Computed values

Compound	Symmetry	Case	Functional	Volume [Å³/atom]	experiment
Ba2Sc2Ag2S4TeSe	Amm2, orthorhombic	-	GGA-PBEsol	24	-
Ba2Au4ZnGaIn2	C222	+2% biaxial strain in the (001) plane	BEEF-vdW	27	-
TiSeTe	P-3m1, trigonal	-	rev-vdW-DF2	25	-
MgZrIrIn	F-43m	-1.5% uniaxial strain along [110]	TM	18	-
InGa2AlP2As2	Cm, monoclinic	-	HSE	23	-
TiNi2	Fd-3m	-	HSE	12	-
Sr3CaN4H2	P1, triclinic	-	r²SCAN	17	-
Y6AlGaSe4	C2/m, monoclinic	-	PET-OMAD-S (machine-learned potential)	24	-
Ta5Mo	P-1	-	GGA-PBEsol	17	-
Rb4AgH5	R-3m, rhombohedral	-	r²SCAN	22	-
Hg5S3SeTe	R3m, rhombohedral	-	HSE	28	-
CaMgSi	Pnma	-	GGA-PBEsol	22	volume 22.93 Å³/atom (296 K, diffraction)
SrCu2	Fd-3m, cubic	-	GGA-PBEsol	19	-
RaSr2Se3	P-3m1, trigonal	biaxially strained by +1% in the (11-20) plane	GGA-PBEsol	33	-
SnSTe	P63mc	-	HSE06+D3(BJ)	25	-
TiFe2In	Fm-3m, cubic	-	PET-OMat-S (machine-learned potential)	14	-